PBE gives the (102) facet of cesium copper sulfide CsCu4S3 (space group P4/mmm) a work function of 4.15 eV.
PBEsol predicts that ZrO2: monoclinic ZrO2 with 1 N, 1 Ti and 1 H added, and 1 Zr removed, in charge state −2, structure 09acce has an energy from the start of -2.41 eV.
r²SCAN+rVV10 gives the sodium silver tantalum telluride NaAg2TaTe4 (space group I-42m) a volume of 30.3 Å³ per atom.
r2SCAN gives the zirconium rhodium germanide ZrRhGe (space group Pnma) an energy of formation of -1.00 eV per atom.
r²SCANh gives the rhodium iridium arsenide RhIrAs (space group F-43m) a computed band gap of 0.00 eV.
r2SCAN predicts that RhAuZn2 (space group Fm-3m) has a computed band gap of 0.00 eV.
r2SCAN gives the rhodium indium germanide Rh3In3Ge4 (space group Im-3m) a density of 8.60 g/cm³, an energy above competing phases of -22 meV/atom, a cohesive energy of 4.31 eV/atom and a states at Fermi level of 0.25 per eV per atom.
r2SCAN predicts that the lead lutetium vanadium oxide PbLu3V4O16 (space group Amm2) has a volume of 13.1 Å³ per atom.
PBE gives the (0001) facet of sodium protactinium arsenide NaPa2As3 (space group P-3m1) a work function of 2.24 eV.
r2SCAN gives the (001) facet of La-Sc-Au compound LaScAu (space group Pnma) a surface energy of 1.11 J/m².
r2SCAN gives the (100) facet of Th-Pb compound ThPb (space group Fm-3m) an adsorption energy of whole H2 in r2SCAN of -0.17 eV.
PBE gives 10 nm of TiN with Σ5(210) boundaries lined with Sc and O a solution energy of copper of 0.601 eV, a migration barrier of copper of 0.691 eV and a boundary energy of 1.38 J/m².
r²SCAN+rVV10 gives the radium gold arsenide RaAuAs (space group Cmcm) an energy of formation of -0.91 eV per atom.
r²SCAN+rVV10 predicts that the L21 ScAu2In (100) surface has a work function of 4.44 eV.
PBE predicts that the CoSi2–Si junction (type B, boron fraction 1/3 in atomic layer 1, doping density N = 2 × 10²⁰ cm⁻³) has an electron barrier of 0.576 eV, a work of separation of 2.65 J/m², a Fermi level's depth in the slab's own bands of 0.0018 eV and a log10 of the p-type contact resistivity of -9.02 Ω cm².
Measurements on TlF (Pma2) find a volume of 21.63 Å³/atom (diffraction). r²SCAN+rVV10 predicts that TlF (space group P213) has a volume of 20.4 Å³ per atom.
r2SCAN predicts that the Ca-Y-Pd compound CaY2Pd (space group Cmcm) has a net moment of 0.33 μB per atom.
r2SCAN predicts that the Ta6C2N (10-11) surface (space group P-31m) has a surface energy of 3.12 J/m².
r²SCAN+rVV10 gives the thallium copper scandium chloride Tl2CuScCl6 (space group R3) a volume of 25.2 Å³ per atom.
r²SCAN+rVV10 gives the barium ruthenium antimonide BaRu2Sb2 (space group I4/mmm) a volume of 24.1 Å³ per atom.
r²SCAN+rVV10 predicts that the potassium lanthanum beryllium nitride KLaBe4N4 (space group P4/nbm) has a net moment of 0.00 μB per atom.
HSE06 predicts that the beryllium gallium telluride BeGa2Te4 (space group I-4) has a computed band gap of 1.58 eV.
In experiments on YPO4 (I41/amd), the density is 4.31 g/cm³. r2SCAN predicts that xenotime yttrium orthophosphate has a density of 4.25 g/cm³, an energy above competing phases of -193 meV/atom and a cohesive energy of 6.45 eV/atom.
HSE06 predicts that antifluorite disodium sulfide has a computed least direct gap of 3.53 eV.